First-principles data

In the lab, unstrained AuCuSn2 (P-3m1) shows a = 4.26, c = 5.269 Å (single crystal, X-ray diffraction). AuCuSn2 in P-3m1 (+0.75% uniaxial strain along [1-100]) was studied in PBE, where its a-axis length equals 4.321 angstrom, its c lattice constant equals 5.344 angstrom, its density equals 9.632 g cm⁻³, its mean nearest-neighbour distance equals 2.719 angstrom, its shortest Sn–neighbor distance in the first coordination shell equals 2.767 angstrom and its largest Sn–ligand distance in the first coordination shell equals 2.883 angstrom.